{"compound": "monoclinic As2 Se3", "space_group": "C2/m, monoclinic", "system": "+2% uniaxial strain along [010]", "method": "HSE06+D3", "lattice constant a [Å]": 13.70, "lattice constant b [Å]": 3.779, "lattice constant c [Å]": 9.408, "density [g/cm³]": 5.298, "mean distance to the nearest neighbour [Å]": 2.463, "shortest distance from Se to its first shell of neighbours [Å]": 2.402, "lab value": "As2 Se3 (C2/m): a = 13.37, b = 3.73, c = 9.31 Å (powder, diffraction, on the paper's own axes); unstrained As2 Se3 (amorphous, glass): density = 4.64 g/cm³"}
{"compound": "orthorhombic C2 N2 S3", "space_group": "Pnma, orthorhombic", "system": "on the lattice of C2N2Se3", "method": "rVV10", "lowest optical phonon at the zone centre (negative if imaginary) [cm⁻¹]": 31.39}
{"compound": "monoclinic Mo4W5 intermetallic", "space_group": "C2/m, monoclinic", "system": "-3% biaxial strain in the (001) plane", "method": "AM05", "density of states within about 0.2 eV of the Fermi level [states/eV per atom]": 0.529}
{"compound": "orthorhombic La3Cu intermetallic", "space_group": "Imm2, orthorhombic", "method": "BEEF-vdW", "computed band gap [eV]": 0.00}
{"compound": "GaAl4N2P3", "space_group": "R3m", "system": "-0.8% biaxial strain in the (10-10) plane", "method": "DFT (r2SCAN)", "volume [Å³/atom]": 16.2}
{"compound": "MnZn3Pt12", "space_group": "Im-3m", "method": "MACE-MPA-0 (machine-learned potential)", "bulk modulus [GPa]": 208}
{"compound": "orthorhombic cesium thallium fluoride (CsTlF2)", "space_group": "Amm2, orthorhombic", "system": "on the lattice of RbTlF2", "method": "DD-r2SCANH", "computed smallest direct gap [eV]": 5.546}
{"compound": "tetragonal NiW8 intermetallic", "space_group": "I4/mmm, tetragonal", "method": "DFT (LDA)", "density of states within about 0.2 eV of the Fermi level [states/eV per atom]": 0.820}
{"compound": "CoNiAl12", "space_group": "P-1", "system": "+2.4% uniaxial strain along [001]", "method": "hybrid DFT (HSE06)", "density of states within about 0.4 eV of the Fermi level [states/eV per atom]": 0.292}
{"compound": "GaNbCN", "space_group": "P-6m2", "method": "DFT (r2SCAN)", "energy of formation [eV/atom]": -0.18}
{"compound": "monoclinic Ge12 Si3 Sn1", "space_group": "Pm, monoclinic", "method": "DFT (r2SCAN)", "computed band gap [eV]": 0.27}
{"compound": "KCaPO4", "space_group": "P21/c", "method": "hybrid DFT (HSE06)", "mean electron mass [m_e]": 0.57}
{"compound": "delta′-Ti2N", "space_group": "I41/amd", "method": "hybrid DFT (HSE06)", "computed band gap [eV]": 0.00}
{"compound": "orthorhombic potassium indium telluride (KInTe)", "space_group": "Cmcm, orthorhombic", "method": "PET-MAD-S 1.6 (machine-learned potential)", "volume [Å³/atom]": 36.7}
{"compound": "triclinic K2 Mg1 S1 Se3 Zr1", "space_group": "P1, triclinic", "method": "SCAN", "remark": "doubtful: it includes the strain energy of another functional's geometry", "energy relative to the Pm order [meV/atom]": 4.506}
{"compound": "NbO-type MoN", "method": "DFT (r2SCAN)", "density [g/cm³]": 7.956, "mean distance to the nearest neighbour [Å]": 2.049, "lattice constant a [Å]": 4.099, "shortest distance from Mo to another atom [Å]": 2.049, "lab value": "MoN (hexagonal): density = 9.18 g/cm³ (theoretical density)"}